Computed values

At the hybrid DFT (HSE06) level, Sb2Te3 [P-3c1] shows a calculated minimum vertical gap between the valence and conduction bands of 0.71 eV.
At the hybrid DFT (HSE06) level, monoclinic KPbBiTeO6 [P2] shows a calculated minimum vertical gap between the valence and conduction bands of 3.18 eV and a calculated SOC-corrected band gap of 2.31 eV.
According to hybrid DFT (HSE06), orthorhombic SrZnO2 [Pnma] has a calculated minimum vertical gap between the valence and conduction bands of 3.85 eV and a calculated SOC-corrected band gap of 3.85 eV. Experimentally, SrZnO2 (Pnma) has a band gap of 3.95 eV (nanostructure, optical absorption edge).
According to hybrid DFT (HSE06), hexagonal Li2MgHf2N4 [P63/mmc] has a calculated minimum vertical gap between the valence and conduction bands of 3.23 eV and a calculated SOC-corrected band gap of 2.46 eV.
According to hybrid DFT (HSE06), rhombohedral LiCa3RuO6 [R-3c] has a calculated minimum vertical gap between the valence and conduction bands of 2.85 eV.
According to hybrid DFT (HSE06), ilmenite NaSbO3 [R-3] has a calculated minimum vertical gap between the valence and conduction bands of 4.56 eV and a calculated SOC-corrected band gap of 4.40 eV. Experimentally, NaSbO3 (R-3) has a band gap of 3.6 eV (ilmenite).
According to hybrid DFT (HSE06), CuHg2AlSe4 [I-4] has a calculated minimum vertical gap between the valence and conduction bands of 0.88 eV and a calculated SOC-corrected band gap of 0.79 eV.
According to hybrid DFT (HSE06), monoclinic Zn7Al22O40 [C2] has a calculated minimum vertical gap between the valence and conduction bands of 5.78 eV.